formula, space group, system, method, remark, result, experimental value
iron (Fe), Fm-3m, -, DFT (PBEsol), doubtful, C44 273.1 GPa; Poisson's ratio (Hill) 0.247; polycrystalline longitudinal elastic wave velocity v_l 7.876 km/s; aggregate shear-wave velocity V_S 4.566 km/s; Debye characteristic temperature from elastic data 700.1 K, "Fe (Im-3m): longitudinal speed of sound = 5920 m/s (acoustic wave velocities), transverse speed of sound = 3.23 km/s (polycrystal, 293 K); Fe (bcc, Im-3m): Debye temperature = 457 K (0 K, calorimetric); Fe (α, bcc, Im-3m): Poisson's ratio = 0.29"
NiAs2O6, P-31m, -, DFT (PBEsol), -, C44 68.91 GPa; largest local spin magnetic moment μ_spin 1.611 Bohr magnetons; Poisson's ratio (Hill) 0.276; polycrystalline longitudinal elastic wave velocity v_l 7.117 km/s; aggregate shear-wave velocity V_S 3.961 km/s; Debye characteristic temperature from elastic data 615.2 K, "ordered moment = 2.11 μB (for Ni, neutron powder diffraction)"
HfTaCSi, R3m, -, PET-OMat-S (machine-learned potential), -, C44 21.46 GPa; Poisson's ratio (Hill) 0.389; polycrystalline longitudinal elastic wave velocity v_l 4.568 km/s; aggregate shear-wave velocity V_S 1.946 km/s; Debye characteristic temperature from elastic data 266.6 K, -
ordered In0.25Ga0.75Te, P3m1, -, PET-MAD-S 1.6+D3(BJ) (machine-learned potential), -, C44 9.32 GPa; Poisson's ratio (Hill) 0.243, -
CsLuTi2O6, P4/mmm, -, MACE-MPA-0 (machine-learned potential), -, C44 20.01 GPa, -
Si7C3Ge4, R3m, -, PET-OMat-S (machine-learned potential), -, C44 51.02 GPa; Poisson's ratio (Hill) 0.270; empirically estimated Vickers hardness 7.825 GPa; polycrystalline longitudinal elastic wave velocity v_l 6.588 km/s; aggregate shear-wave velocity V_S 3.697 km/s; Debye characteristic temperature from elastic data 482.4 K, -
ordered Sn0.4Si0.6C, P3m1, -, PET-OMat-S (machine-learned potential), -, C44 105.6 GPa, -
ordered Al0.5InGa0.5S3, R3, -, MACE-MPA-0 (machine-learned potential), -, C44 11.47 GPa; Poisson's ratio (Hill) 0.390; polycrystalline longitudinal elastic wave velocity v_l 4.710 km/s; aggregate shear-wave velocity V_S 1.998 km/s; Debye characteristic temperature from elastic data 246.4 K, -
NbTiMo2, Fm-3m, -, DFT (PBEsol), -, C44 36.22 GPa; directionally averaged bare plasma frequency 7.836 eV; direction-averaged resistivity scaling figure of merit (ρ_0λ) 5.175 10⁻¹⁶ Ω m²; Poisson's ratio (Hill) 0.389; polycrystalline longitudinal elastic wave velocity v_l 5.623 km/s; aggregate shear-wave velocity V_S 2.399 km/s, -
CaZnBiF, P4/nmm, -, PET-MAD-S 1.6 (machine-learned potential), doubtful: the cell is unstable against strain in DFT, C44 0.37 GPa; Poisson's ratio (Hill) 0.427, -
Al2Ru, Fm-3m, -, DFT (PBEsol), -, C44 42.66 GPa; Poisson's ratio (Hill) 0.356; polycrystalline longitudinal elastic wave velocity v_l 6.061 km/s; aggregate shear-wave velocity V_S 2.869 km/s; Debye characteristic temperature from elastic data 378.6 K, "Al2Ru (orthorhombic TiSi2 type, Fddd): Debye temperature = 520 K (ceramic, from elastic constants, ultrasonic pulse echo)"
ordered InSe0.5S0.5, R3m, -, PET-OMat-S+D3(BJ) (machine-learned potential), -, C44 11.34 GPa, -
K3Mo2Cl9, P63/mmc, -, MACE-MPA-0+D3(BJ) (machine-learned potential), -, C44 5.96 GPa, -
TiW3CN3, P3m1, -, PET-OMat-S (machine-learned potential), -, C44 173.3 GPa; Poisson's ratio (Hill) 0.260; polycrystalline longitudinal elastic wave velocity v_l 6.624 km/s; aggregate shear-wave velocity V_S 3.775 km/s; Debye characteristic temperature from elastic data 574.0 K, -
PtRu5, P-3m1, -, MACE-MPA-0 (machine-learned potential), -, C44 157.0 GPa; Poisson's ratio (Hill) 0.248; polycrystalline longitudinal elastic wave velocity v_l 6.379 km/s; aggregate shear-wave velocity V_S 3.693 km/s; Debye characteristic temperature from elastic data 502.8 K, -
ordered CdS0.5Se0.25Te0.25, P3m1, -, MACE-MPA-0 (machine-learned potential), -, C44 12.19 GPa; Poisson's ratio (Hill) 0.352; polycrystalline longitudinal elastic wave velocity v_l 3.450 km/s; aggregate shear-wave velocity V_S 1.649 km/s; Debye characteristic temperature from elastic data 178.2 K, -
NbAl2, P6/mmm, -, PET-MAD-S 1.6 (machine-learned potential), -, C44 82.57 GPa; Poisson's ratio (Hill) 0.280; polycrystalline longitudinal elastic wave velocity v_l 6.902 km/s; aggregate shear-wave velocity V_S 3.818 km/s; Debye characteristic temperature from elastic data 501.9 K, -
AgBO2, I-42d, -, MACE-MPA-0 (machine-learned potential), -, C44 83.67 GPa; Poisson's ratio (Hill) 0.314; polycrystalline longitudinal elastic wave velocity v_l 6.510 km/s; aggregate shear-wave velocity V_S 3.391 km/s; Debye characteristic temperature from elastic data 532.7 K, -
MnFeAl2, P4/mmm, -, PET-OMat-S (machine-learned potential), -, C44 128.0 GPa; Poisson's ratio (Hill) 0.358; polycrystalline longitudinal elastic wave velocity v_l 5.997 km/s; aggregate shear-wave velocity V_S 2.818 km/s; Debye characteristic temperature from elastic data 409.3 K, -
ordered ScTa0.5Nb0.5N2, P-6m2, "P-6m2 configuration, 20% heteroatomic pairs", PET-OMAD-S (machine-learned potential), -, C44 148.2 GPa; maximum zone-centre vibrational frequency of the computational cell 670.4 1/cm; total energy minus that of the P-6m2 configuration in which 40% of pairs are unlike 170.7 meV/atom, -
rock-salt zirconium monocarbide, -, -, DFT (PBEsol), -, C44 156.9 GPa; Poisson's ratio (Hill) 0.207; polycrystalline longitudinal elastic wave velocity v_l 8.314 km/s; aggregate shear-wave velocity V_S 5.051 km/s; Debye characteristic temperature from elastic data 711.8 K, "C44 = 160 GPa (rock salt (B1)), Poisson's ratio = 0.19 (298 K), longitudinal speed of sound = 8.24 km/s (298 K), Debye temperature = 690 K (NaCl type, from elastic constants)"
KZn4As3, P4/mmm, -, PET-OMAD-S (machine-learned potential), -, C44 10.95 GPa; Poisson's ratio (Hill) 0.299; polycrystalline longitudinal elastic wave velocity v_l 3.358 km/s; aggregate shear-wave velocity V_S 1.799 km/s; Debye characteristic temperature from elastic data 216.4 K, -
ScLuO3, P3m1, -, DFT (PBEsol), -, C44 93.86 GPa; Poisson's ratio (Hill) 0.394; polycrystalline longitudinal elastic wave velocity v_l 5.386 km/s; aggregate shear-wave velocity V_S 2.256 km/s; Debye characteristic temperature from elastic data 336.1 K, -
BaZrAl6, P4/mmm, -, PET-OMat-S (machine-learned potential), -, C44 43.19 GPa, -